HLE17 gives Al₂NP in Pmc2₁ a harmonic average of the effective mass of holes over crystal directions of 0.553 m0.

GGA-PBEsol gives Hf2Zr3Ga in P4/mmm a single-crystal elastic constant C33 of 138.1 GPa, a single-crystal elastic constant C44 of 65.84 GPa, a free-carrier plasma energy averaged over all directions of 4.446 eV, a Drude plasma frequency for light polarized in the basal plane of 4.823 eV, an ωp ∥ c of 3.573 eV and a direction-averaged resistivity scaling figure of merit (ρ0λ) of 10.38 10⁻¹⁶ Ω m².

GGA-PBEsol gives Ti₄NbCo₅ in P4/mmm (at 4.5 GPa) an average DOS within approximately ±0.2 eV of the Fermi level of 0.996 states/eV per atom, a spin polarization around the Fermi energy of 10.05 % and a largest single-site spin moment (m_max) of 0.724 Bohr magnetons.

PET-OMAD-S (machine-learned potential) predicts that VAu in Pmma has a mean atomic volume of 14.7 Å³/atom.

GGA-PBEsol predicts that ZnCd₃STe₃ in Cm has a mean atomic volume of 29.9 Å³/atom.

r2SCAN meta-GGA gives Ca₂MgNSb in P4/mmm a formation energy from the elements of -1.12 eV/atom.

MEAM (force field) predicts that Cu in Fm-3m (+1% uniaxial strain along [001]) has a mean atomic volume of 11.8 Å³/atom. As measured, unstrained Cu (Fm-3m) has a volume of 11.81 Å³/atom (diffraction).

DFT-LDA predicts that Ba₂CaSe₃ in P-3m1 has a mean atomic volume of 30.8 Å³/atom.

r2SCAN meta-GGA gives Zr5Li in P4/mmm an intrinsic resistivity at 300 K of 72.2 μΩ·cm.

PET-OMAD-S (machine-learned potential) predicts that Cd₃S₂Te in Imm2 has a Tr(κL)/3 at 300 K of 5.570 W/mK and a lattice thermal conductivity (κxx + κyy + κzz)/3 at 300 K with one isotope per element of 5.685 W/mK.

r²SCAN0 predicts that In₂GaAlSb₄ in P-4m2 has a calculated energy gap of 1.62 eV.

HSE06 hybrid DFT gives KCuO in I4/mmm (-3% biaxial strain in the (001) plane) a lattice strain perpendicular to the (001) planes of 1.791 %.